First-principles data

According to DFT-HSE06, GaAl4BP6 (Cm, no. 8) has a calculated band gap of 1.86 eV.

At the DFT-HSE06 level, Nb3O2N (P4/mmm, no. 123) shows a calculated band gap of 0.00 eV.

According to PBEsol+DMFT, the (010) surface of Co4Pt3Ni (Immm, no. 71) (3.7 Å thick) has a calculated band gap of 0.00 eV.

At the DFT-HSE06 level, Cs2RbTcO4 (I-42m, no. 121) shows a calculated band gap of 2.28 eV.

According to DFT-r2SCAN, CoAg3Al4 (C222, no. 21) has a calculated band gap of 0.00 eV.

At the DFT-HSE06 level, the (010) surface of YSc2PtGa3Ge2 (Amm2, no. 38) (11.9 Å thick) shows a calculated band gap of 0.00 eV.

According to LC-ωPBE, Ga2S5 (I4/m) has a calculated band gap of 7.36 eV.

At the DFT-r2SCAN level, BaAg2SnSeS2Te (P1, no. 1) shows a calculated band gap of 0.75 eV.

At the mBEEF level, the (100) surface of Au3Ag (I4/mmm, no. 139) (6.1 Å thick) shows a calculated band gap of 0.00 eV.

According to HSE03, Ge2Bi3SbSe8 (Pm, no. 6) has a calculated band gap of 0.38 eV.

According to DFT-HSE06, MgSc3In2 (P-3m1) has a calculated band gap of 0.00 eV.

According to DFT-r2SCAN, the (110) surface of TaWSi4 (P4/mmm, no. 123) (9.1 Å thick) has a calculated band gap of 0.00 eV.

According to DFT-r2SCAN, CoNi (R-3m, no. 166) has a calculated band gap of 0.00 eV.

At the HSE12 level, the (10-10) surface of Pt5Al (P-62m, no. 189) (16.6 Å thick) shows a calculated band gap of 0.00 eV.

According to DFT (LDA), the (001) surface of RbBeF3 (P212121, no. 19) (18.8 Å thick) has a calculated band gap of 6.05 eV.

At the DFT-r2SCAN level, In6Al2Sb5PAs2 (Imm2, no. 44) (remark: doubtful: the gap is so narrow that the bands may be crossed or inverted) shows a calculated band gap of 0.13 eV.

According to DFT-r2SCAN, MgCdS2 (Pna21, no. 33) has a calculated band gap of 2.81 eV.

According to DFT-HSE06, the (11-20) surface of TiMoAlC (P63mc) (7.5 Å film) has a calculated band gap of 0.00 eV.

According to HSEsol, the (010) surface of SrBiO2Cl (P21/m) (6.3 Å film) has a calculated band gap of 4.36 eV. Measurements on bulk SrBiO2Cl (Cmcm) find a band gap of 3.5 eV (powder).

At the DFT-r2SCAN level, the (11-20) surface of AgIn3 (P-6m2) (9.7 Å film) shows a calculated band gap of 0.00 eV.

At the RS-DDH level, CdMg3Te4 (Pmm2, no. 25) shows a calculated band gap of 2.87 eV. In the lab, CdMg3Te4 (alloy, F-43m) shows a band gap of 2.8 eV (film).

At the r2SCAN+SOC level, the (10-10) surface of Ti2Ru3Ga (P-3m1, no. 164) (7.4 Å thick) shows a calculated band gap of 0.00 eV.

At the OFR2 level, Ba2SrRuSb2O6 (P-3m1) shows a calculated band gap of 0.00 eV.

According to DFT-r2SCAN, the (100) surface of TaAlB (Cmcm, no. 63) (9.9 Å thick) has a calculated band gap of 0.00 eV.